Simulation summary

We ran PBE0 on Co2Si (Pnma) (remark: in its own antiferromagnetic order) and found that its net spin moment is 0.0 μB/atom. We ran PBE0 on chromium(II) sulfide (No. 15) (remark: in its own antiferromagnetic order) and found that its net spin moment is 0.0 μB/atom. When B2 ZrCo (Pm-3m) is calculated with GGA-PBEsol, the net spin moment is 0.0 μB/atom. When BaEu₂O₅Zn (No. 62) is calculated with B3LYP (remark: in its own antiferromagnetic order), the net spin moment is 0.0 μB/atom. Experimentally, Tm (P63/mmc) has a saturation moment per atom of 7.14 μB (low-temperature saturation magnetization). When hcp thulium is calculated with AM05 (remark: 4f moments left out), the net spin moment is 0.0 μB/atom. When AlB2-type uranium diboride is calculated with BEEF-vdW, the net spin moment is 0.0 μB/atom. When α-manganese sulfate is calculated with LAK (remark: in its own antiferromagnetic order), the net spin moment is 0.0 μB/atom. We ran LAK on F₆GdK₃ (No. 14) and found that its net spin moment is 0.7 μB/atom. When InNi₂Ti (No. 225) is calculated with vdW-DF2, the net spin moment is 0.0 μB/atom. We ran LAK on filled skutterudite CeFe4P12 (Im-3) and found that its net spin moment is 0.0 μB/atom. In the lab, SmFeO3 (Pnma) shows a saturation moment per atom of 0.0082 μB (orthoferrite, in a saturating field, weak ferromagnetic moment of canted antiferromagnet). When orthoferrite SmFeO₃ (No. 62) is calculated with HSE06+D3 (remark: in its own antiferromagnetic order; 4f moments left out), the net spin moment is 0.0 μB/atom. When Rb2CuCl4 (Cmce) is calculated with revPBE, the net spin moment is 0.1 μB/atom. When alpha-manganese molybdate (No. 12) is calculated with SCAN (remark: in its own antiferromagnetic order), the net spin moment is 0.0 μB/atom. When dwornikite (NiSO₄·H₂O) is calculated with HSEsol (remark: in its own antiferromagnetic order), the net spin moment is 0.0 μB/atom. Experiment gives CrPt3 (Pm-3m) a net moment of 0.63 μB/atom (from the magnetisation, on an annealed alloy). We ran PBE+D3 on L12 CrPt₃ and found that its net spin moment is 0.7 μB/atom. We ran RPBE on Pb₃Y₅ (No. 193) and found that its net spin moment is 0.0 μB/atom. Experiment gives MnO4V2 (Fd-3m) a saturation moment per atom of 0.293 μB (spinel, 4 K). We ran r2SCAN0 on spinel MnO₄V₂ and found that its net spin moment is 0.4 μB/atom. As measured, GdRu2 (P63/mmc) has a saturation moment per atom of 2.1 μB (MgZn2 type, 0 K). When MgZn2-type GdRu₂ is calculated with r²SCAN, the net spin moment is 2.1 μB/atom. When cubic elpasolite Cs₂F₆KMn is calculated with vdW-DF-cx, the net spin moment is 0.4 μB/atom. When huntite-type gadolinium iron borate is calculated with AM05 (remark: in its own antiferromagnetic order), the net spin moment is 0.0 μB/atom. We ran r2SCAN+D3 on gamma-titanium aluminide and found that its net spin moment is 0.0 μB/atom. When Ba₂GdInSe₅ (No. 36) is calculated with GGA-PBE (remark: in its own antiferromagnetic order), the net spin moment is 0.0 μB/atom. When face-centered cubic platinum is calculated with GGA-PBEsol, the net spin moment is 0.0 μB/atom. Experimentally, AgCs2F4 (Cmce) has a saturation moment per atom of 0.1286 μB (saturation magnetization). When AgCs₂F₄ (No. 64) is calculated with r2SCAN+rVV10, the net spin moment is 0.1 μB/atom.